First-principles data

1. Ba4Hf3O10 (I4/mmm), at 2 GPa: r2SCAN+D3(BJ) calculated Eg 4.24 eV
2. SeP2O6F2 (#147): HSE06+D3 (remark: without LO-TO splitting) highest optical phonon frequency at Γ 1090 1/cm
3. Li2HfO3 (#12): r2SCAN+D3(BJ)-ATM one-third of the trace of the high-frequency dielectric tensor 3.595, n_avg (long-wavelength limit, mean over directions) 1.896
4. HfV2PtS8 (#12): DFT (r2SCAN) density of states N(E) averaged over approximately EF ± 0.4 eV 0.315 states/eV per atom, spin polarization P close to the Fermi level 72.80 %, modulus of rigidity (Hill average) 28.97 GPa, VRH-averaged elastic modulus E 72.58 GPa, maximum local spin moment 1.132 μB, Poisson's ratio (Hill) 0.253
5. Lu2Si2O7 (C2/m), at 16 GPa: DFT (r2SCAN) average volume per atom 11.4 Å^3/atom [expt.: Lu2Si2O7 (C2/m) at ambient pressure: volume = 12.51 Å³/atom (293 K, diffraction)]
6. LiO (P42/mnm), at 12 GPa: DFT (r2SCAN) static dielectric constant ε0 9.2
7. K2ScF5 (P4/mmm): hybrid DFT (HSE06) (remark: without LO-TO splitting) highest optical phonon frequency at Γ 541 1/cm
8. TiO2(B), +2.25% shear deformation between [001] and [010]: r2SCAN+D3(BJ)-ATM one-third of the trace of the high-frequency dielectric tensor 5.535, n_avg (long-wavelength limit, mean over directions) 2.353 [expt.: unstrained TiO2 (phase not stated): refractive index = 2.5 (white pigment); unstrained TiO2 (rutile, P42/mnm): electronic permittivity = 7.37 (weighted mean over directions)]
9. CdHgZn2S4 (#160): MACE-MPA-0 (machine-learned potential) bulk modulus B 57 GPa
10. AgAuAl2O4 (#187), (1,1) superlattice: DFT (r2SCAN) me* 0.56 m_0
11. MgSn2 (#166): PET-OMAD-S (machine-learned potential) bulk modulus B 39 GPa
12. alpha-Pt2Si, biaxial ε∥ = +1.2%, (100) plane: PET-OMAD-S (machine-learned potential) (remark: without LO-TO splitting) highest optical phonon frequency at Γ 337 1/cm